Calculated properties

Compound & Space group & System & Functional & Remark & Theoretical electronic band gap [eV] & experimental value \\
\hline
KSnH & Ama2 & (100)-oriented surface, 14.0 Å thick layer & sX-LDA & - & 0.26 & - \\
Ti$_4$MnRh$_3$ & P4/mmm & - & PBEsol+DMFT & - & 0.00 & - \\
Ag$_2$GeS$_3$ & Cc & (010)-oriented surface, 6.0 Å thick layer & r²SCAN+D3(BJ)-ATM & - & 1.44 & bulk Ag2GeS3 (Cmc21): band gap 1.98 eV (optical absorption edge) \\
TiK2RbCl6 & R-3 & - & HISS & - & 4.20 & - \\
Ga$_2$SnI$_6$ & R3 & sheet, 2L & HISS & - & 3.15 & - \\
SnSi2Ge3 & Cmc21 & (010) surface, 10.5 Å film, hydrogen-capped & HSE06 & - & 0.62 & - \\
Na$_4$InBr$_5$ & I4/m & (100)-oriented surface, 14.4 Å thick layer & N12 & - & 2.34 & - \\
SnMoPtSe6 & Cm & - & r²SCAN+rVV10 & - & 0.00 & - \\
Mg$_2$Sc$_2$Pd$_3$Pt$_9$ & I4/mmm & - & HSE06 & - & 0.00 & - \\
Rh$_8$Co & I4/mmm & (110)-oriented surface, 11.3 Å thick layer & r²SCAN & not the ground state & 0.00 & - \\
Bi$_2$Sb$_2$STe$_5$ & P2/m & - & GW (G₀W₀@r²SCAN) & - & 0.39 & - \\
U$_2$Ir$_2$In & P4/mbm & (100)-oriented surface, 7.6 Å thick layer & r²SCAN & - & 0.00 & - \\
NaMg$_2$AlSe$_4$ & I$\bar{4}$2m & - & OFR2 & - & 2.75 & - \\
Mg2Cd3SSe4 & R3m & (11-20) surface, 6.3 Å film & HISS & - & 3.19 & - \\
SrPt3Si2 & P63/mmc & (10-10) surface, 3.6 Å film & HSE06 & - & 0.00 & - \\
Y$_2$CBr$_2$ & R$\bar{3}$m & - & rVV10 & - & 0.86 & - \\
NbVMo$_3$ & Cmcm & - & r²SCAN+D3(BJ)-ATM & - & 0.00 & - \\
CsAuF$_6$ & R$\bar{3}$ & (11$\bar{2}$0)-oriented surface, 4.0 Å thick layer & r²SCAN & - & 2.86 & - \\
MgHg2Zn2Se5 & I-4m2 & - & HISS & - & 1.70 & - \\
BaSc$_2$As$_2$ & I4/mmm & (100)-oriented surface, 8.8 Å thick layer & PBEsol & - & 0.00 & - \\
V2Ru & P-3m1 & (11-20) surface, 10.3 Å film & HSE06 & - & 0.00 & - \\
HfZr$_3$Al$_2$ & P$\bar{3}$m1 & - & r²SCAN & - & 0.00 & - \\
Pd$_3$AuSn & - & (001) film, ~9 Å thick, indexed on the ordered crystal's axes, outermost Sn replaced by Sb & r²SCAN & - & 0.00 & - \\
Rb2NbO3F & - & (100) film, about 10 Å thick, with Cs for the outermost Rb & HSEsol & - & 1.74 & - \\
AlSb & P4$_2$/mnm & (110)-oriented surface, 13.3 Å thick layer & LDA & - & 0.65 & bulk AlSb (F-43m): band gap 1.58 eV (indirect) \\
BiInSe$_3$ & Pnma & - & HSE06 & - & 1.90 & BiInSe3 (alloy, R-3m): band gap 0.85 eV (film, optical) \\
CoPd$_2$Al$_3$ & P4/mmm & - & HSE06 & - & 0.00 & - \\
Mg$_3$S$_2$Se & Immm & - & HISS & - & 3.76 & - \\
Sc$_4$Pd$_2$Al & R$\bar{3}$m & (0001)-oriented surface, 7.3 Å thick layer & HSE06 & - & 0.00 & - \\
Zr$_6$In$_2$N & Fm$\bar{3}$m & (111)-oriented surface, 10.3 Å thick layer & HSE06 & - & 0.00 & - \\
Sc$_4$C$_2$F & R$\bar{3}$m & (11$\bar{2}$0)-oriented surface, 4.9 Å thick layer & HSE06 & - & 0.00 & - \\
Ti2Ni3Cu3 & R32 & (10-10) surface, 9.8 Å film & HISS & - & 0.00 & - \\